Crystal, Symmetry, Theory, Formation energy [eV per atom], experimental value
Sr2Sb2Te, I4/mmm, PBE, -1.02, -
Dy2SiTe, R-3m, r2SCAN, -1.29, -
Bi2ZnBa2, Ibam, r2SCAN, -0.94, -
LiMo2O4, C2/m, r2SCAN+rVV10, -2.11, -
VMnO4, C2/c, PBE, -2.06, -
ScCdRbF6, F-43m, r2SCAN, -3.40, -
BeAl2TiO6, P-1, r2SCAN, -3.22, -
Si2H3F5, R3m, optB86b-vdW, -1.98, -
Bi2CaSrCs2, P-4m2, PBE, -0.73, -
AlAu2Lu2, Immm, r2SCAN, -0.74, -
MgPt(CN)6, Fm-3m, r2SCAN+rVV10, 0.10, -
NbCrO4, Cmmm, r2SCAN+rVV10, -2.73, -
MnCuTlS2, Cccm, r2SCAN, -0.67, -
TcMnO3, R3, r2SCAN+U, -1.77, -
ordered W0.5Mo0.5O3, Pca2_1, r2SCAN+U, -2.05, -
monoclinic TaLaO4, -, r2SCAN, -3.52, -
SrRhCuP2, P4/nmm, r2SCAN, -0.86, -
AuAlO2, R-3m, r2SCAN+rVV10, -2.12, -
TlTi2Mg, P4/mmm, r2SCAN, -0.04, -
Ti5Mn3O12, P1, r2SCAN+U, -2.88, -
MoSBr, F-43m, rev-vdW-DF2, -0.83, -
Rb2PtP2, Cmcm, r2SCAN, -0.65, -
PdLiH, P4/mmm, PBE, -0.41, -
dolomite-type BaTi(BO3)2, R-3, r2SCANh, -3.08, -
MgIn2Se4, R-3m, PBE, -0.75, -
KRuO3, R-3, r2SCAN, -1.35, -
Hg2Na, P6/mmm, r2SCAN, -0.27, "formation enthalpy = -78.24 kJ/mol (powder, 291 K, calorimetry)"
LiMn3O6, P21/m, r2SCAN+U, -1.94, -
GaBiO3, Cm, r2SCAN, -1.66, -
KAuO2, Cmce, r2SCANh, -0.87, -
Lu3O4Cl, R-3m, r2SCAN, -3.60, -
HgNb3, Pm-3n, r2SCAN, 0.10, -